- ε-TiH2 (I4/mmm): SevenNet-l3i5 (machine-learned potential) volume 7.2 Å^3/atom; vs experiment: volume 7.25 Å³/atom (diffraction)
- rock-salt sodium bromide (Fm$\bar{3}$m), at p = 4 GPa: HSE computed band gap 5.77 eV; vs experiment: NaBr (Fm-3m) at ambient pressure: band gap 7.1 eV
- cubic gold (Fm$\bar{3}$m): GGA-PBE c$_{44}$ 26.38 GPa, VRH Poisson's ratio 0.437, v$_L$ (polycrystal) 3.010 km/s, transverse sound velocity v$_t$ of the polycrystalline aggregate 1.005 km/s, Debye temperature (elastic) 130.1 K; vs experiment: C44 41.5 GPa (fcc, single crystal, 298 K, adiabatic), Poisson's ratio 0.42, longitudinal speed of sound 3280 m/s (fcc, 293 K), transverse speed of sound 1200 m/s (293 K, hard-drawn), Debye temperature 170 K (3-layer polytype, calorimetric, Debye curve fitted where Cm = half of 3R)
- rhombohedral ordered Ge$_{0.75}$Si$_{0.25}$ (R3m), biaxially strained by +1.2% in the (11$\bar{2}$0) plane: SevenNet-0 (machine-learned potential) volume 22.9 Å^3/atom
- tetragonal Ta$_3$Al$_5$ (P4/mmm): GGA-PBEsol volume 16.0 Å^3/atom
- rock-salt ZrN (Fm-3m), +1.5% biaxial strain in the (001) plane: LDA volume 11.8 Å^3/atom; vs experiment: unstrained ZrN (Fm-3m): volume 11.99 Å³/atom (diffraction)
- orthorhombic magnesium silicon nitride: LDA lattice constant a 5.246 angstrom, b-axis lattice constant 6.421 angstrom, c-axis length 4.960 angstrom, crystallographic density D$_x$ 3.197 g/cc, average nearest-neighbour interatomic distance 1.816 angstrom; vs experiment: a = 5.282, b = 6.459, c = 4.986 Å (293 K, powder XRD, on the paper's own axes), density 3140 kg/m³ (ceramic, 300 K)
- monoclinic ordered Hf$_{0.5}$Ti$_{0.5}$GeO$_4$ (Pm), +0.8% uniaxial strain parallel to [010]: GGA-PBEsol longest O bond length in the first coordination shell 2.388 angstrom
- rock-salt ScSb (Fm-3m): rev-vdW-DF2 volume 25.5 Å^3/atom; vs experiment: volume 25.05 Å³/atom (diffraction)
- TiTaSi (Ima2): MACE-MPA-0 (machine-learned potential) K$_0$ 177 GPa
- tetragonal RuCo$_2$Ni$_2$Si$_{10}$ (I4mm): r²SCAN volume 13.1 Å^3/atom
- A7 antimony, biaxially strained by +1% in the (0001) plane: GGA-PBEsol (remark: without LO-TO splitting) highest phonon wavenumber at q = 0 (without LO–TO splitting) 134 cm-1; vs experiment: unstrained Sb (R-3m): highest zone-centre phonon 155.8 cm⁻¹ (single crystal, 7 K, femtosecond pump-probe reflectivity)
- rhombohedral Cs$_2$LiInCl$_6$ (R$\bar{3}$m): HSE06@PBE computed E$_g$^dir 4.735 eV
- tetragonal ordered Hg$_{0.5}$Zn$_{0.5}$S (P4/mmm): PET-OMAD-S (machine-learned potential) lowest optical-branch frequency at the BZ center (negative for an imaginary mode) -65.16 cm-1
- MoReSe$_4$, 2D slab, in-plane ε$_{xx}$ = ε$_{yy}$ = +3%: r²SCAN work function 4.45 eV
- ordered W$_{0.5}$Mo$_{0.5}$Te$_2$, 2D slab: rev-vdW-DF2 CBM depth below vacuum 3.16 eV